tetradymite-type Bi2Te2Se (space group No. 166), [11-20]–[1-100] shear strain: +3.6%
functional: GFN1-xTB (tight binding)
strain energy: 3.024 meV/atom
shear stress: 0.933 GPa

Sr4MgZnAl2In4 (space group No. 1)
functional: r2SCAN
D_calc: 4.724 g cm⁻³
avg. NN distance r_NN: 3.003 Å
unit-cell edge length a: 6.337 Å
b lattice parameter: 6.340 Å
c: 9.400 Å
mean interatomic distance between magnesium and its 4 nearest neighbouring atoms: 2.956 Å

InAlPSb (space group No. 160), with the lattice vectors of InAlAsSb
functional: r2SCAN
avg. NN distance r_NN: 2.625 Å
avg. NN distance at the P site (4 neighbors): 2.608 Å

NbRhNi (space group No. 107), with the lattice vectors of NbRhAu
functional: OFR2
electronic density of states near the Fermi level (within about 0.2 eV): 0.655 states/eV per atom
average Fermi velocity: 2.993 10⁵ m/s

Cs2RuCl6 (space group No. 225)
functional: LDA
highest spin moment of any atom: 1.399 μB

CuAu-I-type MnPd
functional: TM
average volume per atom: 14.4 Å³ per atom
measured: volume = 14.84 Å³/atom (diffraction)

In5Ga2P5As2 (space group No. 160), under biaxial strain of +0.75% in the (0001) plane
functional: HSE06
minimum optical phonon frequency ω_min at the Γ point (imaginary modes negative): 31.98 cm-1

KPtO6I (space group No. 149)
functional: SCAN+rVV10
electron band mass: 1.09 m_0